| crystal | symmetry | case | theory | remark | result | measured |
|---|---|---|---|---|---|---|
| B2 RhMn | - | - | r2SCAN meta-GGA | doubtful | c$_{11}$ 275.3 GPa | - |
| Ti$_{6}$RuRh | I4/mmm | - | r2SCAN+SOC | - | atomic volume 15.8 Å³ per atom | - |
| ordered Hf$_{0.5}$Zr$_{0.5}$S$_{1.5}$Se$_{0.5}$ | Pm | - | r2SCAN+D3(BJ) | doubtful | electron effective mass 0.65 mₑ | - |
| La$_{2}$CoPtGa$_{4}$Al$_{8}$ | I4/mmm | - | r2SCAN meta-GGA | - | volumetric mass density 5.793 g/cm3; mean NN distance 2.538 Å; unit cell dimension a 5.996 Å; lattice parameter c 16.37 Å; ⟨d$_{NN}$⟩ (Co site, 8-fold coordination) 2.428 Å | - |
| Fe$_{3}$Al$_{4}$ | C2/m | - | r2SCAN meta-GGA | - | calculated VBM–CBM gap 0.00 eV | - |
| TaCo$_{2}$In | P4/mmm | - | v2-sregTM | - | net magnetic moment μ 0.51 μB per atom | - |
| SrAg$_{4}$Sn | F-43m | - | r2SCAN meta-GGA | - | lowest zone-center optical phonon frequency (negative if imaginary) 44.29 1/cm | - |
| PuIr$_{3}$B$_{2}$ | P6/mmm | biaxial ε$_{∥}$ = +1.6%, (0001) plane | DFT (PBEsol) | - | atomic volume 13.4 Å³ per atom | - |
| ordered CaAl$_{0.5}$Ga$_{0.5}$N | I-4m2 | - | DFT (PBEsol) | doubtful | density of states within about 0.4 eV of the Fermi energy 0.166 states/eV per atom | - |
| Ta$_{3}$Fe | Pm-3n | - | DFT (PBEsol) | - | atomic volume 15.8 Å³ per atom | - |
| AuSbO2 | R-3m | -1% biaxial strain in the (0001) plane | HSE06 hybrid DFT | - | calculated VBM–CBM gap 0.79 eV | - |
| CuNbO3 | P21/c | +1% biaxial strain in the (001) plane | DFT (PBEsol) | - | calculated VBM–CBM gap 0.83 eV | unstrained CuNbO3 (C2/m): band gap 1.89 eV (powder, diffuse reflectance) |